Computed values

Calculations on trigonal Pb6SeTe5 in P-3m1, no. 164 (-2% [11-20] uniaxial strain) with SevenNet-l3i5 (machine-learned potential) yield an average volume per atom of 34.2 Å3/atom.
With GGA-PBE, we obtain for monoclinic SnPdAg2 in Pm, no. 6 ((100) in-plane biaxial strain of -0.5%) an average volume per atom of 18.2 Å3/atom.
Calculations on orthorhombic Bi4Ga4CdNi in C222, no. 21 (pressurized to 4.5 GPa) with PET-OMat-S (machine-learned potential) yield an average volume per atom of 23.5 Å3/atom.
Calculations on cubic FeNi in Pm-3m, no. 221 with r²SCAN yield an average volume per atom of 11.5 Å3/atom. When FeNi (P4/mmm) is measured, the volume is 11.49 Å³/atom (diffraction).